compound & space group & case & method & remark & result & observed \\
\hline
InZn$_{3}$ScO$_{6}$ & R3m & under an applied pressure of 2 GPa & PBEsol & - & lowest zone-center optical phonon frequency (negative if imaginary) 53.82 cm^-1; ⟨ε$_{∞}$⟩ 4.701; directionally averaged long-wavelength refractive index 2.168 & - \\
GaAlSb2 & P3m1 & +2% uniaxial strain along [0001] & HSE06 & - & unit-cell edge length a 4.326 Å; c-axis lattice parameter 7.289 Å; D$_{calc}$ 4.781 g cm⁻³; avg. NN distance r$_{NN}$ 2.668 Å; shortest Al–X distance (X in the first shell) 2.669 Å; maximum first-shell Al–neighbour separation r$_{max}$ 2.716 Å & - \\
TaW2MoCo2 & Fmm2 & - & r2SCAN+rVV10 & - & DOS within ~0.2 eV of E$_{F}$ 0.819 states/eV per atom & - \\
LaCaCsCl$_{6}$ & P312 & - & HSE06 & - & theoretical band gap 6.88 eV & - \\
BeZnGe2As4 & I-4 & -1% uniaxial strain along [110] & WC & - & strain energy E$_{s}$ 0.818 meV per atom; uniaxial stress (tension positive) -1.221 GPa & - \\
ferroelectric lithium tantalate & - & under an applied pressure of 15 GPa & TPSS & - & theoretical min. direct gap 4.350 eV & LiTaO3 (R3c) at ambient pressure: smallest direct gap = 4.9 eV (298 K) \\
AlIn$_{5}$N$_{5}$As & P3m1 & - & r2SCAN & - & theoretical band gap 0.00 eV & - \\
Co$_{4}$Nb$_{2}$Ta$_{2}$SiGe$_{3}$ & I$\bar{4}$2m & - & PET-OMat-S (machine-learned potential) & - & formation enthalpy -0.51 eV atom⁻¹ & - \\
Al$_{4}$ZnMgO$_{8}$ & R3m & - & PET-MAD-S 1.6 (machine-learned potential) & - & G$_{H}$ 114.3 GPa; E$_{Hill}$ 286.8 GPa; elastic stiffness constant C$_{11}$ 372.9 GPa; elastic stiffness constant C$_{12}$ 117.4 GPa; elastic stiffness constant C$_{13}$ 96.07 GPa; elastic stiffness constant C$_{33}$ 388.6 GPa & - \\
Mo$_{2}$TiWTe$_{8}$ & Pmm2 & under an applied pressure of 2 GPa & r2SCAN+rVV10 & - & maximum first-shell W–neighbour separation r$_{max}$ 2.719 Å; relative volume change -4.973 % & - \\
NiCu$_{2}$W & I4/mmm & - & HSE06 & without LO-TO splitting & highest Γ-point phonon frequency 267 cm^-1 & - \\
Na2InPS4 & I-42m & - & PBEsol & - & formation enthalpy -0.68 eV atom⁻¹ & - \\
AlGa$_{2}$InSb$_{2}$As$_{2}$ & Amm2 & - & HSE06 & - & mean atomic volume 27.3 A^3/atom & - \\
Au$_{2}$NaCl$_{3}$ & I4/mmm & - & r2SCAN+D3(BJ) & - & theoretical min. direct gap 2.040 eV & - \\
TiHf$_{3}$N$_{4}$Br$_{4}$ & Pm & - & r2SCAN+D3(BJ) & - & m$_{h}$* (harmonic average over directions) 1.114 m0; highest Gamma-point phonon wavenumber of the calculated cell 723.3 cm^-1; ΔE$_{mix}$ vs. R$\bar{3}$m TiNBr and R$\bar{3}$m HfNBr 13.37 meV per atom & - \\
fergusonite yttrium niobate & - & - & HSE06 & - & formation enthalpy -3.31 eV atom⁻¹ & - \\
In$_{2}$GaP$_{2}$Bi & Cm & - & HSE06 & doubtful: it includes the strain energy of another functional's geometry & formation enthalpy -0.21 eV atom⁻¹ & - \\
MnCd$_{2}$I$_{5}$Cl & Cm & uniaxially strained by -1.5% along [100] & LDA & - & net magnetic moment μ 0.56 μB/atom & - \\
coesite (silicon dioxide) & - & +0.5% (010) biaxial strain & PBEsol & - & mean atomic volume 11.7 A^3/atom & unstrained SiO2 (C2/c): volume = 11.39 Å³/atom (diffraction) \\
BiY$_{3}$O$_{2}$S$_{4}$ & Cm & - & r2SCAN & - & conduction-band effective mass 0.52 m0 & - \\
TiZr$_{2}$TaN$_{4}$ & Pmm2 & with the lattice vectors of HfZr$_{2}$TiN$_{4}$ & PBEsol & - & DOS within ~0.2 eV of E$_{F}$ 0.380 states/eV per atom & - \\
Au$_{2}$RbCsF$_{8}$ & Imm2 & - & WC & - & formation enthalpy -1.80 eV atom⁻¹ & - \\
AgCuIn2Te4 & I-4 & - & PBE0 & - & theoretical band gap 1.61 eV & - \\
BiLiF$_{4}$ & I4$_{1}$/amd & - & PBEsol & - & formation enthalpy -2.54 eV atom⁻¹ & - \\
Pt$_{2}$RhSi & C2/m & - & PBEsol & - & electrical resistivity at 300 K 38.5 μΩ-cm & - \\
AlCo$_{2}$Ge$_{2}$ & P$\bar{3}$m1 & - & PBEsol & - & formation enthalpy -0.36 eV atom⁻¹ & - \\
Al$_{7}$Co & P2/m & - & HSEsol+SOC & - & mean atomic volume 14.7 A^3/atom & - \\
Co2N & Pnnm & - & revTPSS & doubtful: it includes the strain energy of another functional's geometry & formation enthalpy 0.15 eV atom⁻¹ & - \\
WCuNi2 & I-4m2 & - & PBEsol & - & formation enthalpy 0.11 eV atom⁻¹ & - \\
ZrSe & P63/mmc & - & PBEsol & - & DOS within ~0.2 eV of E$_{F}$ 0.375 states/eV per atom; polarization-averaged intraband plasma energy 3.324 eV; basal-plane Drude plasma energy ħω_p 3.279 eV; ω$_{p}$ ∥ c 3.412 eV; ρ × λ (directional average) 23.76 10⁻¹⁶ Ω m²; product of resistivity and electron mean free path in the ab plane 24.55 10⁻¹⁶ Ω m² & - \\
GaIn$_{4}$AsSb$_{4}$ & Imm2 & under an applied pressure of 4.5 GPa & PBEsol & without LO-TO splitting & highest Γ-point phonon frequency 226 cm^-1 & - \\
CsRb2KAu2Bi2 & Pm, No. 6 & - & AM05 & doubtful: it includes the strain energy of another functional's geometry & formation enthalpy -0.36 eV atom⁻¹ & - \\